Simulation summary

1. CuAlCl2Br2 in Cm: DFT (LDA) computed band-gap energy 1.44 eV; vs measured: CuAlCl2Br2 (alloy, P-42c): optical gap 4.39 eV (diffuse reflectance onset)
2. 21R-carborundum: DFT-PBEsol computed band-gap energy 1.73 eV; vs measured: band gap 2.86 eV (21R, exciton energy gap, at 4.2 or 6 K)
3. TaMoS3Se in P3m1, +1% biaxial strain in the (0001) plane: rSCAN computed band-gap energy 0.00 eV
4. InGa3O6 in R-3, R-3 configuration, 50% heteroatomic pairs: DFT-PBE computed band-gap energy 2.04 eV; vs measured: In0.5Ga1.5O3 (alloy, monoclinic beta-Ga2O3 type (dominant), C2/m): band gap 4.55 eV (film)